crystal; space group; case; functional; remark; result; measured
trigonal tin germanide (SnGe); P3m1, no. 156; Sb_Ge defect (site 1 of 3), 1 in every 12 substituted; r2SCAN; -; DOS within ~0.4 eV of EF 0.161 states/eV per atom; -
tetragonal Pt₂Si (100) surface; -; 9.9 Å thick layer; PBEsol; -; vacuum work function 5.17 eV; Pt2Si (I4/mmm): work function 5.17 eV (photoemission in ultrahigh vacuum)
zincblende HgSe (110) surface; F-43m, no. 216; 15.5 Å thick layer; PBEsol; -; E_vac − E_VBM 5.31 eV; HgSe (F-43m): ionisation energy 5.8 eV (photoelectric threshold)
monoclinic tungsten molybdenum selenide (WMoSe₄); C2/m, no. 12; 2D form, 1L; PBE+D3(BJ); -; cleavage energy 0.57 J m-2; -
NiAs-type PtSb; P63/mmc; (11-20) surface, 4.2 Å film; PBE; -; surface formation energy 0.37 J m-2; -
hexagonal MnBi intermetallic; P6₃/mmc, no. 194; (10-10) face, 3.7 Å thick layer; PBEsol; -; vacuum work function 4.23 eV; -
GeO₂; -; thin film exposing the (0001) face, thickness ≈ 10 Å, Se substituted for the outermost O; PBE; -; "average nearest-neighbour interatomic distance 1.943 Å; vertical distance between the top and bottom atoms 10.21 Å; distance from a substituted site to the nearest host atom in the film 2.461 Å"; -
tetragonal tungsten iridium oxide (WIrO₆); P4/mmm, no. 123; V_W× defect, 32-atom simulation cell; PBE; -; "average nearest-neighbor outward relaxation at the defect site 0.085 Å; maximum host-atom displacement 0.166 Å"; -
delafossite PdCoO2; R-3m; -; PET-OMat-S (machine-learned potential); -; mean atomic volume 10.5 Å³ per atom; -
trigonal Ga₂TeSe; P3m1, no. 156; 2D form, 3 layers thick; PBE+D3(BJ); doubtful; E_vac − E_VBM 5.19 eV; -
monoclinic titanium tin selenide (TiSnSe₄); P2/m, no. 10; 2D form, 1L; optB88-vdW; -; cleavage energy 0.37 J m-2; -
monoclinic VCrPt₄ intermetallic; C2/m, no. 12; -; MACE-MPA-0 (machine-learned potential); not the ground state; mean atomic volume 14.7 Å³ per atom; -